- NaNiTaO4 (No. 95): PBE+U heat of formation -2.46 eV/atom
- In3PSb2 (Imm2), -0.75% uniaxial strain along [100]: revPBE atomic volume 33.2 Å3/atom
- NaCl-type TlBr, same cell size and shape as TlCl: GGA-PBE calculated direct band gap 1.919 eV; vs experiment: unstrained TlBr (Pm-3m): smallest direct gap = 3.02 eV
- NaLaHfNbO6 (No. 216): LAK (remark: doubtful: it includes the strain energy of another functional's geometry) heat of formation -3.26 eV/atom
- WGeO4 (No. 52), (010) plane strained biaxially by +1%: mBJ electron band mass 1.43 m_0
- ScLuTa2O8 (No. 3): MACE-MPA-0 (machine-learned potential) atomic volume 12.3 Å3/atom
- cubic GeTe (Fm-3m): GGA-PBE atomic volume 27.2 Å3/atom; vs experiment: volume = 26.81 Å³/atom (diffraction)
- FeCl2 (No. 12): rev-vdW-DF2 (remark: not the ground state) atomic volume 20.6 Å3/atom; vs experiment: FeCl2 (R-3m): volume = 21.91 Å³/atom (diffraction)
- Pb4C3Ge (No. 38): rev-vdW-DF2 atomic volume 23.3 Å3/atom
- HfNbGe2Si2 (No. 5), +1% [010] uniaxial strain, lateral dimensions fixed: GGA-PBE average nearest-neighbor distance 2.645 Å, shortest Hf–neighbor distance in the first coordination shell 2.684 Å, maximum first-shell bond length around hafnium 3.373 Å
- Pt2NiCu3 (No. 164), biaxially strained by +2% in the (0001) plane, cell otherwise fixed: GGA-PBEsol total magnetic moment per atom 0.16 Bohr magnetons per atom
- delta3-MoN, -3% uniaxial strain parallel to [0001]: GGA-PBEsol atomic volume 9.7 Å3/atom; vs experiment: unstrained MoN (P63mc): volume = 10.01 Å³/atom (diffraction)
- ordered AlAs0.5Sb0.5 (No. 160): r²SCAN atomic volume 26.1 Å3/atom
- 3R-NbS2 (No. 160): PBE+D3(BJ) DOS within ~0.2 eV of E_F 0.859 states/eV per atom, average Fermi velocity 2.483 10⁵ m/s, free-carrier plasma energy averaged over all directions 3.140 eV, in-plane Drude plasma frequency 3.628 eV, orientationally averaged ρλ figure of merit 14.76 10⁻¹⁶ Ω m², ρλ figure of merit for basal-plane transport 10.52 10⁻¹⁶ Ω m²
- ordered GaSe0.5S0.5 (No. 160): PET-OMat-S+D3(BJ) (machine-learned potential) lowest zone-centre optic mode frequency (negative when imaginary) 60.18 1/cm
- NbMoO4 (No. 31): GGA-PBE atomic volume 11.6 Å3/atom
- Sr2TeCl2 (No. 72): PET-MAD-S 1.6+D3(BJ) (machine-learned potential) (remark: without LO-TO splitting) highest-frequency Γ mode without LO–TO splitting 225 1/cm
- BaGeO3 (No. 19): r²SCAN heat of formation -2.52 eV/atom
- ScSbTe3, sheet: r²SCAN orientationally averaged effective hole mass (harmonic average) 0.327 m_0
- B20 MnSi, (001) plane strained biaxially by +1%: PW91 DOS within ~0.2 eV of E_F 0.639 states/eV per atom, electron spin polarization in an energy window around E_F -46.10 %, largest single-site spin moment (m_max) 0.954 μ_B; vs experiment: unstrained MnSi (B20, P213): ordered moment = 0.4 μB (for Mn, approximate, helical ordered state)
- Al4B4Sb5As3 (No. 156): MACE-MPA-0 (machine-learned potential) atomic volume 21.7 Å3/atom
- HfTi3Si4 (Pmma): GGA-PBE DOS within ~0.4 eV of E_F 0.555 states/eV per atom
- PbSiGe2 (No. 160): GGA-PBE atomic volume 27.3 Å3/atom
- Ba3Al2HfO8 (Cm): SevenNet-0 (machine-learned potential) heat of formation -2.95 eV/atom
- CsRbFe4As4 (Cmmm): LDA total magnetic moment per atom 0.26 Bohr magnetons per atom
- Ta3CrFe3Ni9 (No. 187): GGA-PBE atomic volume 12.1 Å3/atom
- Ga5AlAs6 (No. 21), (001) plane strained biaxially by +1%: GGA-PBE (remark: doubtful: the gap is so narrow that the bands may be inverted) orientationally averaged effective hole mass (harmonic average) 0.049 m_0
- ordered CuSe0.25Te0.75 (No. 99): PBE+D3(BJ) mass density 7.307 g/cm3, average nearest-neighbor distance 2.533 Å, length of lattice vector a 3.771 Å, lattice parameter c 11.44 Å, mean distance between the copper site and the 8 closest atoms 2.611 Å
- Pd3P (No. 82): LDA heat of formation -0.49 eV/atom
- CaHfNi4Si4 (C2/m): GGA-PBEsol heat of formation -0.75 eV/atom
- zinc-blende GaN (F-43m): GGA-PBEsol static dielectric constant 10.5; vs experiment: static permittivity = 9.3 (zincblende)
- cubic CsCdCl3, biaxially strained by +3% in the (001) plane, cell otherwise fixed: BLYP energy relative to the unstrained structure 9.693 meV per atom, mean in-plane stress σ_∥ (positive = tensile) 1.467 GPa